Formula & Space group & Case & experimental value & Functional & Remark & Volume [Å³/atom] \\
\hline
NaLaHfNbO$_{6}$ & F-43m, cubic & - & - & PBE & - & 13.4 \\
Y$_{2}$O$_{2}$Se & I4/mmm, tetragonal & - & - & PET-OMat-S (machine-learned potential) & - & 17.9 \\
alpha-WO$_{3}$ & P4/ncc, tetragonal & [110] axis strained uniaxially by -1.5% & unstrained WO3 (P4/ncc): volume = 13.74 Å³/atom (diffraction) & PBEsol & - & 13.3 \\
W$_{2}$CuNiAl$_{8}$ & P4/mmm, tetragonal & - & - & EAM (force field) & doubtful: it relaxed to a cell whose proportions differ from the given one's by over 8% & 20.6 \\
Ag2ZnSiSe4 & C2 & C2 order & - & MACE-MPA-0+D3(BJ) (machine-learned potential) & - & 23.8 \\
AlSbO$_{4}$ & P3$_{1}$21, trigonal & (0001)-plane biaxial strain: -3% & - & PBE+D3 & - & 14.0 \\
CdHg$_{2}$Te$_{3}$ & P3m1, trigonal & - & - & PBE & - & 36.7 \\
RuV2NbO8 & Cm & +2.25% uniaxial strain along [001] & - & PBEsol & - & 12.1 \\
beta-V2N & P-31m & - & - & PBEsol & - & 10.2 \\
Hf$_{2}$Cr$_{3}$N$_{5}$ & I4/mmm, tetragonal & - & - & PET-OMat-S (machine-learned potential) & not the ground state & 10.3 \\
Hg2SeTe & P-4m2 & - & - & r2SCAN & - & 32.6 \\
CoFe & Cmmm, orthorhombic & - & CoFe (Pm-3m): volume = 11.66 Å³/atom (diffraction) & PBE & - & 11.5 \\
Fe$_{2}$PtNi & Cmmm, orthorhombic & (010)-plane biaxial strain: -1.5% & - & PBEsol & - & 12.0 \\
Pb$_{2}$ZrHfO$_{6}$ & Pmm2, orthorhombic & - & - & MACE-MPA-0 (machine-learned potential) & - & 14.9 \\
Zr$_{2}$AgC & P6$_{3}$/mmc, hexagonal & (0001)-plane biaxial strain: -0.5% & - & PBEsol & - & 16.7 \\
CSi$_{9}$ & I-4, tetragonal & - & - & Tersoff (force field) & - & 17.4 \\